First-principles data

Calculations on the beryllium gallium aluminum selenide BeGaAlSe4 (I-4) with DFT-r2SCAN yield an energy of formation of -0.89 eV per atom.
With DFT-r2SCAN, we obtain for potassium dawsonite (KAl(CO3)(OH)2) an energy of formation of -1.99 eV per atom.
Calculations on Cu2GaSeS2 (Cc) with DFT-r2SCAN yield an energy of formation of -0.54 eV per atom.
With DFT-r2SCAN, we obtain for CaCu2Al2 (I4/mmm) an energy of formation of -0.27 eV per atom.
Calculations on BaSn2O2(OH)2 (P21/m) with r²SCAN+rVV10 yield an energy of formation of -1.76 eV per atom.
With r²SCAN+U, we obtain for LiLa2MoO6 (P21/c) an energy of formation of -3.03 eV per atom.
With DFT-r2SCAN, we obtain for the palladium selenide PdSe (P42/m) an energy of formation of -0.39 eV per atom.
Calculations on TiSnF6 (Fm-3m) with DFT-r2SCAN yield an energy of formation of -3.16 eV per atom.
Calculations on Ba3FeNb2O9 (C2/m) with r²SCAN+U yield an energy of formation of -3.09 eV per atom.
Calculations on the silver bismuth sulfide AgBiS2 (R-3m) with DFT-r2SCAN yield an energy of formation of -0.31 eV per atom. In the lab, AgBiS2 (phase not stated) shows a formation enthalpy of -118.6 kJ/mol, or -0.3073 eV/atom (298 K, EMF).
With r²SCAN+rVV10, we obtain for BaCaMgSbAs (Cmc21) an energy of formation of -1.23 eV per atom.
With DFT-r2SCAN, we obtain for GdSiO (R-3m) an energy of formation of -2.29 eV per atom.
Calculations on Ti8Se3 (C2/m) with DFT-r2SCAN yield an energy of formation of -0.77 eV per atom.
With DFT-r2SCAN, we obtain for Pb7Cl2F12 (P-6) an energy of formation of -2.42 eV per atom.
With DFT-r2SCAN, we obtain for Rb2Be2Si2O7 (Pnn2) an energy of formation of -2.81 eV per atom.
With DFT-r2SCAN, we obtain for Na2Cu(NO3)4 (P21/c) an energy of formation of -0.71 eV per atom.
With DFT-r2SCAN, we obtain for Sr2NH (R-3m) an energy of formation of -0.77 eV per atom.
Calculations on Ruddlesden-Popper Ba2PbO4 with DFT-r2SCAN yield an energy of formation of -2.22 eV per atom.
With DFT-r2SCAN, we obtain for Cu2ZnSiSe4 (I-4) an energy of formation of -0.49 eV per atom.
With DFT-r2SCAN, we obtain for the barium titanium oxide Ba2TiO4 (I4/mmm) an energy of formation of -3.27 eV per atom. Experiment gives Ba2TiO4 (P21/c) a formation enthalpy of -2243 kJ/mol.
Calculations on the magnesium molybdenum oxide Mg2MoO4 (P4122) with r²SCAN+U yield an energy of formation of -2.59 eV per atom.
With r²SCAN+rVV10, we obtain for AgGaGeSe4 (I-4) an energy of formation of -0.44 eV per atom.
Calculations on Cu2GeO3 (Imm2) with DFT-r2SCAN yield an energy of formation of -0.97 eV per atom.
With DFT-r2SCAN, we obtain for Ca4MgSi2N6 (Fddd) an energy of formation of -1.33 eV per atom.